{"compound": "trigonal RaSr2P2", "space_group": "P-3m1", "method": "r2SCAN+rVV10", "distance between the nearest strontium and phosphorus atoms [Å]": 3.02, "distance between the nearest radium and phosphorus atoms [Å]": 3.54}
{"compound": "tetragonal La2Au2Ga", "space_group": "P4/mbm", "method": "r2SCAN meta-GGA", "resistivity × MFP, worst axis [×10⁻¹⁶ Ω m²]": 19.6}
{"compound": "trigonal RbLiZrF6", "space_group": "P-31c", "method": "HSE06 hybrid DFT", "calculated band gap [eV]": 9.37}
{"compound": "orthorhombic ordered InAs0.25P0.75", "space_group": "Amm2", "method": "r2SCAN+rVV10", "B/G ratio": 2.09, "longitudinal sound velocity vL [km s⁻¹]": 4.72, "transverse sound velocity [km s⁻¹]": 2.55, "average sound velocity [km s⁻¹]": 2.85, "TD [K]": 286, "minimum lattice thermal conductivity κ_min [W/(m K)]": 0.62}
{"compound": "cubic TaMnCoGa", "space_group": "F-43m", "method": "r2SCAN meta-GGA", "modulus of elasticity in shear [GPa]": 132, "modulus of elasticity [GPa]": 334, "Poisson's coefficient ν": 0.26, "ρ [g/cm3]": 11.8, "incompressibility K [GPa]": 233, "universal anisotropy index (5G_V/GR + KV/KR − 6)": 0.05}
{"compound": "TlCaMnCl6", "space_group": "P-3", "method": "r2SCAN+U+rVV10", "magnetization M [μ_B/atom]": 0.00}
{"compound": "monoclinic Na5TlSn3", "space_group": "P21/c", "method": "r2SCAN meta-GGA", "ΔHf [eV/atom]": -0.26}
{"compound": "monoclinic C4H10N2", "space_group": "P21/c", "method": "HSE06 hybrid DFT", "calculated band gap [eV]": 6.16}
{"compound": "Y6TeSe3S2", "space_group": "C2/m", "method": "r2SCAN meta-GGA", "ħω_p [eV]": 3.64, "vF,rms [×10⁵ m/s]": 5.28, "product of resistivity and mean free path [×10⁻¹⁶ Ω m²]": 21.2, "smallest principal plasma frequency [eV]": 2.99, "largest intraband plasma frequency [eV]": 4.04, "ρ × λ (best axis) [×10⁻¹⁶ Ω m²]": 17.5}
{"compound": "rhombohedral CsAlH", "space_group": "R-3m", "method": "r2SCAN+rVV10", "volume [A^3/atom]": 26.8}
{"compound": "orthorhombic SrPd5Bi2", "space_group": "Immm", "method": "r2SCAN meta-GGA", "ΔHf [eV/atom]": -0.39}
{"compound": "hexagonal MgFe6P4", "space_group": "P-6m2", "method": "r2SCAN meta-GGA", "zz component of the Mg electric-field-gradient tensor in its principal axis system [×10²¹ V/m²]": 0.28, "asymmetry parameter η of the Mg EFG tensor": 0.05, "magnitude of the Mg quadrupole coupling constant [MHz]": 1.36, "position of the highest-frequency peak in the magnesium NQR spectrum [MHz]": 0.407}
{"compound": "triclinic CaNpO2(SeO3)2", "space_group": "P-1", "method": "r2SCAN+U", "zz component of the Ca electric-field-gradient tensor in its principal axis system [×10²¹ V/m²]": 2.62, "asymmetry parameter η of the Ca EFG tensor": 0.89, "magnitude of the Ca quadrupole coupling constant [MHz]": 2.58, "position of the highest-frequency peak in the calcium NQR spectrum [MHz]": 0.507}
{"compound": "UCo2P2", "space_group": "P4/nmm", "method": "r2SCAN meta-GGA", "avg. Bader charge (U) [e]": 1.64, "avg. Bader charge (Co) [e]": -0.07, "avg. Bader charge (P) [e]": -0.74}
{"compound": "tetragonal Hf4Fe3Cu", "space_group": "P4/mmm", "method": "r2SCAN meta-GGA", "Curie point [K]": 412, "molecular-field ordering temperature [K]": 549, "TCW [K]": 465, "total magnon bandwidth W_mag [meV]": 378}
{"compound": "rhombohedral Na3Cr3SnS8", "space_group": "R-3m", "method": "r2SCAN meta-GGA", "electron DOS effective mass [m₀]": 0.60, "effective conduction band density of states (300 K) [cm^-3]": 1.2e+19, "energy of the next same-spin conduction band above the lowest conduction band [eV]": 0.50, "mh [m₀]": 3.1, "DOS effective mass m*_DOS (holes) [m₀]": 4.3, "VB effective density of states at 300 K [cm^-3]": 2.3e+20}
{"compound": "orthorhombic HoNiC2", "space_group": "Amm2", "method": "r2SCAN meta-GGA", "imaginary part of the dielectric constant due to interband transitions at 0.5 eV": 3.8, "imaginary part of the dielectric constant due to interband transitions at 0.75 eV": 5.1, "imaginary part of the dielectric constant due to interband transitions at 1 eV": 5.4, "imaginary part of the dielectric constant due to interband transitions at 1.25 eV": 6.6, "imaginary part of the dielectric constant due to interband transitions at 1.5 eV": 9.7, "imaginary part of the dielectric constant due to interband transitions at 2 eV": 16}
{"compound": "monoclinic La4GeSeS2", "space_group": "P2/m", "method": "r2SCAN+rVV10", "distance between the nearest lanthanum and sulfur atoms [Å]": 2.97, "distance between the nearest lanthanum and germanium atoms [Å]": 3.00, "distance between the nearest lanthanum and selenium atoms [Å]": 3.05}
{"compound": "monoclinic KNaV4O9·2H2O", "space_group": "C2/c", "method": "r2SCAN+U", "volume [A^3/atom]": 12.7, "observed": "volume = 12.74 Å³/atom (293 K, diffraction)"}
{"compound": "triclinic Bi2Pd3RhO8", "space_group": "P-1", "method": "r2SCAN meta-GGA", "ΔHf [eV/atom]": -0.95}
{"compound": "hexagonal PrNi5Sn", "space_group": "P63/mmc", "method": "r2SCAN meta-GGA", "average atomic basin volume of praseodymium from Bader analysis [Å3]": 17.9, "average atomic basin volume of nickel from Bader analysis [Å3]": 13.0, "average atomic basin volume of tin from Bader analysis [Å3]": 19.1}
{"compound": "tetragonal SrGa5", "space_group": "I4/mmm", "method": "r2SCAN meta-GGA", "energy width ΔE of the hyperbolic window [eV]": 0.47, "avg. Im ε_inter for λ from 800 to 2500 nm": 30}
{"compound": "monoclinic Mg2SnTa2O8", "space_group": "C2/c", "method": "r2SCAN meta-GGA", "ΔHf [eV/atom]": -2.76}
{"compound": "rhombohedral Cs3K3HgF8", "space_group": "R-3m", "method": "HSE06 hybrid DFT", "calculated minimum direct band gap [eV]": 5.22, "calculated band gap with SOC [eV]": 5.06, "calculated lowest direct bandgap including spin-orbit interaction [eV]": 5.11}